cubic STO (Pm3̄m, #221), started as Pm-3m / PBEsol (remark: without LO-TO splitting) / top optical phonon: 533 cm⁻¹ [expt.: highest zone-centre phonon = 546.1 cm⁻¹ (cubic perovskite, single crystal, 300 K, FTIR reflectivity)]
MgZnGe2O6 (R3) / PBEsol (remark: doubtful) / hole mass (harmonic mean over directions): 2.198 m_e
Hg3Bi2S2Cl8 (C2/m), -2% biaxial strain in the (001) plane / r²SCAN+D3(BJ) / lattice constant a: 12.77 Å / lattice constant b: 7.278 Å / lattice constant c: 9.370 Å / density: 5.789 g/cm³ / mean distance to the nearest neighbour: 2.581 Å / shortest distance from Bi to its first shell of neighbours: 2.615 Å [expt.: Hg3Bi2S2Cl8 (C2/m): a = 12.938, b = 7.383, c = 9.261 Å (on the paper's own axes); unstrained Hg3Bi2S2Cl8 (monoclinic): density = 5.744 g/cm³ (X-ray density)]
2H-WSSe / LDA / hole mass (harmonic mean over directions): 0.715 m_e
W₃Mo (Pm3̄m, #221) / r2SCAN / density of states within about 0.2 eV of the Fermi level: 1.171 states/eV per atom / mean Fermi velocity: 3.964 10⁵ m/s
PbSi₂Ge₃ (I4̄m2, #119), I-4m2 order / PBE / density of states within about 0.4 eV of the Fermi level: 0.134 states/eV per atom
Cu2ZnSnSe4 (Amm2) / PET-OMat-S (machine-learned potential) / energy relative to the I-42m order: 27.29 meV/atom
InSb₃Se₆, 2D sheet / PBEsol+D3(BJ) (remark: doubtful) / electron affinity: 4.73 eV
HfZrO₄ (HZO) (Cmmm, #65), +3% biaxial strain in the (001) plane, other dimensions held / PBE0@PBE / computed band gap: 6.18 eV
TaWS₈ (P422, #89) / PBE / bulk modulus: 72 GPa
InSe, sheet / PBE0@PBE / computed smallest direct gap: 3.552 eV
Sr₂SnZrO₆ (Fm3̄m, #225) / LDA (remark: doubtful: it includes the strain energy of another functional's geometry) / energy of formation: -3.19 eV per atom
NbSnS₄ (P3̄m1, #164) / PBE+D3(BJ) / volume: 20.3 Å³ per atom
HgSe (mercury selenide) (P3₂21, #154) / LDA (remark: doubtful: it relaxed to a cell whose proportions differ from the given one's by over 8%) / volume: 22.8 Å³ per atom [expt.: HgSe (F-43m): volume = 28.07 Å³/atom (diffraction)]
Au₅Ag₆In₃ (P3m1, #156) / PBE+D3(BJ) / density of states within about 0.4 eV of the Fermi level: 0.267 states/eV per atom
Nb7Co6 (R-3m), -2% biaxial strain in the (0001) plane / PBEsol / lattice constant a: 4.817 Å / lattice constant c: 26.20 Å / density: 9.501 g/cm³ / mean distance to the nearest neighbour: 2.509 Å / shortest distance from Nb to its first shell of neighbours: 2.497 Å / longest distance from Nb to its first shell of neighbours: 3.079 Å
PbHf₃Se₈ (Cmmm, #65) / PET-OMat-S (machine-learned potential) / volume: 28.0 Å³ per atom
Ge₃Si₅ (C2/c, #15) / PET-OMAD-S (machine-learned potential) / energy of formation: 0.01 eV per atom
W₂S₃Se (Pmm2, #25), +1% uniaxial strain along [001] / PET-OMAD-S+D3(BJ) (machine-learned potential) (remark: without LO-TO splitting) / top optical phonon: 428 cm⁻¹
LaNbO₄ (lanthanum niobate) (P4̄m2, #115) / PBEsol / computed smallest direct gap: 2.054 eV [expt.: LaNbO4 (C2/c): optical gap = 4.35 eV (from a fit that allows for excitons, at an unstated temperature, by diffuse reflectance, on a powder)]
W₃MoO₁₂ (Pmmm, #47) / PBE0@PBE / computed band gap: 2.56 eV
In₅Ga₃Se₈ (C2, #5) / PBE / mean electron mass: 0.31 electron masses
Ba2YNbO6 (Fm-3m), +0.75% uniaxial strain along [111] / PET-OMat-S+D3(BJ) (machine-learned potential) / volume: 15.4 Å³ per atom [expt.: unstrained Ba2YNbO6 (Fm-3m): volume = 14.99 Å³/atom (diffraction)]
InScN₂ (Pna2₁, #33) / PBE / mean electron mass: 0.55 electron masses